Calculated properties

DFT (PBEsol) run on Ni2Pd (P-3m1), +2% strain applied along the [0001] axis finished: volume = 12.2 Å3/atom
DFT (PBE) run on Cd5STe4 (R3m) finished: volume = 34.3 Å3/atom
DFT-LDA run on As2CuGaK (P-4m2) finished: volume = 23.9 Å3/atom
DFT (PBEsol) run on PtInSn (I-4m2) finished: volume = 21.9 Å3/atom
DFT (PBEsol) run on Ba2FeNbO6 (P4/mmm), NM calculation finished: volume = 12.6 Å3/atom
MS2 run on face-centered cubic Li finished: volume = 19.9 Å3/atom; vs lab value: volume = 21.35 Å³/atom (diffraction)
rigid-ion Morse (force field) run on GeO4Zr (R-3m) finished: volume = 26.6 Å3/atom; vs lab value: GeO4Zr (I41/a): volume = 10.41 Å³/atom (diffraction)
DFT (PBEsol) run on WMo3N4 (P63mc) finished: volume = 9.9 Å3/atom